DFT results

Calculations on monoclinic Mg<sub>2</sub>ZnSnO<sub>4</sub> (C2/m) with r²SCAN yield a calculated E<sub>g</sub> (direct) of 1.384 eV.

Calculations on Sr3SiO (Imma) with AK13 yield a calculated E<sub>g</sub> (direct) of 0.979 eV. Experimentally, Sr3SiO (Pnma) has an optical gap of 0.84 eV (from a Tauc plot for a direct gap, at room temperature, by diffuse reflectance, on a pressed powder).

Calculations on rhombohedral In<sub>2</sub>Al<sub>5</sub>P<sub>6</sub>As (R3m) ((11-20) biaxial strain, ε = -0.75%) with PBEsol yield a calculated E<sub>g</sub> (direct) of 1.808 eV.

With HSE06, we obtain for RbMg4P3 (R-3m) a calculated E<sub>g</sub> (direct) of 2.106 eV.

With LC-ωPBE, we obtain for trigonal Hf<sub>2</sub>Sn<sub>3</sub>S<sub>2</sub>Se<sub>8</sub> (P3m1) a calculated E<sub>g</sub> (direct) of 6.283 eV.

Calculations on tetragonal Ba<sub>2</sub>ZrTiN<sub>4</sub> (P4mm) with PBEsol yield a calculated E<sub>g</sub> (direct) of 0.715 eV.

With MGGAC, we obtain for monoclinic AuAs<sub>3</sub>O<sub>8</sub> (C2/m) a calculated E<sub>g</sub> (direct) of 1.208 eV.

Calculations on rhombohedral Rb<sub>3</sub>Ag<sub>3</sub>As<sub>2</sub> (R-3m) with PBEsol yield a calculated E<sub>g</sub> (direct) of 1.295 eV.

With WC, we obtain for monoclinic KH<sub>2</sub>PO<sub>3</sub>Se (Cm) a calculated E<sub>g</sub> (direct) of 3.925 eV.

Calculations on hexagonal Ba<sub>2</sub>SrCl<sub>6</sub> (P-62m) with DD-RSH-CAM yield a calculated E<sub>g</sub> (direct) of 7.152 eV.

Calculations on CaInCuS3 (Cmcm) with PBEsol yield a calculated E<sub>g</sub> (direct) of 0.833 eV.

With HSE06, we obtain for orthorhombic Ag<sub>2</sub>SnSe<sub>3</sub> (Cmc2<sub>1</sub>) ((001) biaxial strain, ε = -4.5%) a calculated E<sub>g</sub> (direct) of 0.582 eV.

With rVV10, we obtain for triclinic C<sub>6</sub>H<sub>12</sub>Se<sub>2</sub> (P-1) (at p = 1 GPa) a calculated E<sub>g</sub> (direct) of 1.702 eV.

With DD-PBE0, we obtain for tetragonal Na<sub>2</sub>CaBr<sub>4</sub> (I4/mmm) a calculated E<sub>g</sub> (direct) of 6.005 eV.

Calculations on Cs5AgO2Te (P4/mmm) with HSE06 yield a calculated E<sub>g</sub> (direct) of 2.233 eV.

With PBEsol, we obtain for CsBe4As3 (P4/mmm) (+1.5% uniaxial strain along [001]) a calculated E<sub>g</sub> (direct) of 0.659 eV.